We ran HSE on LuO2H (space group No. 166) and found that its V/N is 11.5 A^3/atom.
When Hg8Cd15TcSe16S8 (space group No. 1) is calculated with r²SCAN+rVV10, the V/N is 27.4 A^3/atom.
We ran r²SCAN on PrPdSn (space group P-62m) and found that its V/N is 23.4 A^3/atom. Experimentally, PrPdSn (Pnma) has a volume of 23.26 Å³/atom (diffraction).
When Y2Zn3Ge (space group No. 26) is calculated with r²SCAN, the V/N is 19.8 A^3/atom.
We ran r²SCAN+rVV10 on NaP5 (space group Pnma) and found that its V/N is 20.6 A^3/atom.
We ran r²SCAN on Lu12Ta3WO28 (space group P1) and found that its V/N is 12.7 A^3/atom.
We ran r²SCAN on CePdGa6 (space group P4/mmm) and found that its V/N is 18.7 A^3/atom.
When Sc2SiSe (space group No. 166) is calculated with r²SCAN+rVV10, the V/N is 20.4 A^3/atom.